Computed values

crystal, symmetry, case, functional, remark, calculated band gap [eV], observed
Zn2As2O7, C2/m, +1% uniaxial strain along [010], PBE, -, 1.74, -
MgCaGe, F-43m, -2% (111) biaxial strain, GW (G₀W₀@PBE), -, 1.03, -
HfLi2O3, C2/c, -, HSE06@PBE, -, 6.25, -
Cd6S2SeTe3, Cm, +2% (001) biaxial strain, HSE06@PBE, -, 1.38, -
ordered In0.5Ga0.5S, P-3m1, -, HSE06@PBE, -, 1.79, -
MoTaS4, P-6m2, under +1.5% shear between [1-100] and [11-20], LDA, -, 0.00, -
beta-PbO, Pbcm, started as Pca21, r2SCAN+rVV10, -, 2.32, "band gap 2.8 eV (massicot (β), approximate value)"
marcasite RuP2, -, -, GW (G₀W₀@PBE), -, 0.87, "optical gap 0.8 eV (single crystal, 298 K, contains 0.85 wt% Sn from flux, optical absorption edge)"
SnCdO3, R32, -, HSEsol, -, 2.00, SnCdO3 (Pnma): band gap 3.0 eV (powder)
ZrSiO4, F-43m, -, GW (G₀W₀@PBE), -, 6.91, "ZrSiO4 (body-centred tetragonal, I41/amd): band gap 6.5 eV (approximate experimental value)"
ordered Mg0.375Zn0.625O, P3m1, "under uniaxial strain of +3% in the [1-100] direction, other dimensions fixed", HSE06@PBE, -, 2.81, -
La2MgS4, Fd-3m, -, PBEsol, -, 1.55, -
Ga2In2SeTe3, Fmm2, -1.5% (100) biaxial strain, PBE, -, 0.00, -
InAl2Sb3, P3m1, -, PBEsol, -, 0.71, -
CoFeMn2, P4/mmm, -2% strain applied along the [001] axis, LDA (VWN), -, 0.00, -
AlB3P4, Pmm2, -, HSEsol, -, 0.55, -
Ru5CoLu2B4, Cmmm, -, PBEsol, -, 0.00, -
AuInSeTe, R3m, +2.4% uniaxial strain along [0001], r2SCAN, -, 0.00, -
Ta3Ge, Pm-3m, -, LDA, -, 0.00, "Ta3Ge (A15 (Cr3Si type), Pm-3n): band gap 0 eV (a metal, no gap)"
PtSnTe4, -, two-dimensional (2D) nanosheet, HSEsol, doubtful: the gap is so narrow that the bands may be crossed or inverted, 0.14, -
ordered Sn0.4Si0.6, C2/m, under +1.2% shear between [001] and [010], HSE06@PBE, -, 0.71, -
Mn3Ni3AsP2, P-6, +1.2% biaxial strain in the (0001) plane, PBEsol, -, 0.00, -
Zn4SSe2Te, P3m1, -, GW (G₀W₀@PBE), -, 1.22, -
Bi2O2Te, R3m, pressurized to 6 GPa, HSE06@PBE, -, 0.62, -